Calculated properties

formula; symmetry; system; theory; volume [Å³/atom]; lab value
ditantalum pentoxide (Ta2O5); Immm; -; HSE06; 19.9; Ta2O5 (Pmmm): volume 12.73 Å³/atom (diffraction)
BaAlSi; P-6m2; -; r2SCAN; 27.9; -
HfScRb2O3N; Pmm2; -; r2SCAN+rVV10; 14.9; -
Co4LaKGe2As2; P4/mmm; -; r2SCAN; 18.9; -
Os7ScHo2B2; R3m; -; r2SCAN; 15.3; -
Pb3Bi4Te6; R-3m; -; r2SCAN+rVV10; 34.5; -
Re2Mo3Ba3Cs2O20; I-4; -; r2SCAN; 18.6; -
Co2WN3; Cm; -; r2SCAN; 11.4; -
NaSiO(OH)3; R-3; -; r2SCAN+rVV10; 9.7; -
Cd2Ca2SrS5; R3m; -; r2SCAN+rVV10; 22.4; -
Ru2V2Ti3; R-3m; -; r2SCAN; 14.5; -
Pt21Co3Tm8; I4/mmm; -; r2SCAN; 16.5; -
trihafnium tetranitride (Hf3N4); Cmcm; -; r2SCAN; 11.9; Hf3N4 (I-43d): volume 10.75 Å³/atom (diffraction)
AlIn9Sb2As8; P-4; -; r2SCAN+rVV10; 28.6; -
Li7Co(O2)8; C2/m; -; r2SCANh; 8.7; -
Cs2Zr6TiTa2C6Bi4; R-3; -; r2SCAN; 21.9; -
ThY7B16; P6/mmm; -; r2SCAN; 12.4; -
GaCo; P213; -; PBEsol; 11.9; GaCo (Pm-3m): volume 11.92 Å³/atom (diffraction)
NaCu2Sn; R-3m; -; r2SCAN+rVV10; 21.9; -
HgCu2Cs2SeS2; Pmma; -; r2SCAN+rVV10; 35.0; -
ordered PtIn0.5Ga0.5; Pmmn; -; r2SCAN; 18.4; -
Cu3O4; Cmmm; -; r2SCAN+U+rVV10; 11.9; -
InHf3S6; Cm; -; r2SCAN+rVV10; 25.4; -
AlTi15O32; Cmmm; -; r2SCAN; 10.3; -
vanadium(II) phosphate (V3(PO4)2); Pmna; -; r2SCAN+U; 10.3; -
WSn4Ti15O40; P1; -; r2SCANh; 10.7; -
Ti10C9Sb2; R-3m; -; r2SCAN; 12.3; -
Al8Sc2Mg3Te8S10; R-3m; -; r2SCAN; 26.7; -
W8SnCr7Sr16O48; R3; -; r2SCAN+U; 12.3; -
PbPd6Li; P63/mmc; -; r2SCAN; 15.8; -
LiW4Si9P15; P-3m1; no spin; r2SCAN+rVV10; 18.6; -
Hf4In3C2; P3m1; -; r2SCAN; 18.6; -